Simulation summary

compound  space group  method  K0 [GPa]  lab value
palladium zirconium sulfide PdZrS₂  P3m1  r2SCAN+rVV10  108  -
intermetallic RhTl₃  Pnma  r2SCAN meta-GGA  48  -
MoO3  R3c  r2SCAN+rVV10  42  -
Al₂MnGeO₆  R3  r2SCAN+U  222  -
intermetallic Tb₂Ni₆Al₉Sn  P6/mmm  r2SCAN meta-GGA  127  -
yttrium tantalum ruthenium germanide YTaRu₄Ge₂  P4/mmm  r2SCAN meta-GGA  211  -
intermetallic Hf₂ReAl  Fm-3m  r2SCAN meta-GGA  170  -
Sr4Sb2Te  I-42d  r2SCAN+rVV10  36  -
NiBe2Al4  Cmcm  DFT (PBEsol)  114  -
intermetallic BaBi₃  Pm-3m  r2SCAN+rVV10  45  -
orthorhombic lanthanum iron oxide  Pnma  r2SCAN+U  176  bulk modulus = 172 GPa (high-pressure diffraction)
Bi2CdS4  R-3m  r2SCAN+D4  38  -